{"compound": "GaOF", "space_group": "No. 59", "method": "r²SCAN+rVV10", "shear modulus μ [GPa]": 56, "tensile modulus [GPa]": 136}
{"compound": "Mg2InO2(BO3)", "space_group": "No. 36", "method": "r2SCAN meta-GGA", "shear modulus μ [GPa]": 65, "tensile modulus [GPa]": 172}
{"compound": "Dy4Rh7Sn6", "space_group": "Im-3m", "method": "r2SCAN meta-GGA", "shear modulus μ [GPa]": 72, "tensile modulus [GPa]": 183}
{"compound": "CeCrFeB6 (cerium chromium iron boride)", "space_group": "No. 44", "system": "spin-restricted", "method": "r2SCAN meta-GGA", "shear modulus μ [GPa]": 205, "tensile modulus [GPa]": 484}
{"compound": "calcite-type CdCO3", "method": "r²SCAN+rVV10", "shear modulus μ [GPa]": 37, "tensile modulus [GPa]": 99}
{"compound": "Mg3Au intermetallic", "space_group": "No. 194", "method": "DFT (PBE)", "shear modulus μ [GPa]": 29, "tensile modulus [GPa]": 75}
{"compound": "MnTiO4 (manganese titanium oxide)", "space_group": "No. 31", "method": "r2SCAN meta-GGA", "shear modulus μ [GPa]": 125, "tensile modulus [GPa]": 320}
{"compound": "La2Ni5B4 (lanthanum nickel boride)", "space_group": "No. 12", "method": "r2SCAN meta-GGA", "shear modulus μ [GPa]": 69, "tensile modulus [GPa]": 179}
{"compound": "L21 YPd2In", "method": "r2SCAN meta-GGA", "shear modulus μ [GPa]": 34, "tensile modulus [GPa]": 93}
{"compound": "RbVSe2 (rubidium vanadium selenide)", "space_group": "No. 70", "method": "r²SCAN+rVV10", "shear modulus μ [GPa]": 9, "tensile modulus [GPa]": 23}
{"compound": "ScInF6 (scandium indium fluoride)", "space_group": "No. 148", "method": "r2SCAN meta-GGA", "shear modulus μ [GPa]": 23, "tensile modulus [GPa]": 43}
{"compound": "Pt5Ga3", "space_group": "Cmmm", "method": "r2SCAN meta-GGA", "shear modulus μ [GPa]": 51, "tensile modulus [GPa]": 142}
{"compound": "Cr3Re2C3", "space_group": "P-6m2", "method": "r2SCAN meta-GGA", "shear modulus μ [GPa]": 182, "tensile modulus [GPa]": 454}
{"compound": "MgNiGe (magnesium nickel germanide)", "space_group": "No. 62", "method": "r2SCAN meta-GGA", "shear modulus μ [GPa]": 45, "tensile modulus [GPa]": 119}
{"compound": "BaAgP", "space_group": "I41md", "method": "r²SCAN+rVV10", "shear modulus μ [GPa]": 32, "tensile modulus [GPa]": 82}
{"compound": "cubic BaZrO3", "method": "DFT (PBE)", "shear modulus μ [GPa]": 92, "tensile modulus [GPa]": 229, "expt.": "shear modulus = 103 GPa, Young's modulus = 243 GPa"}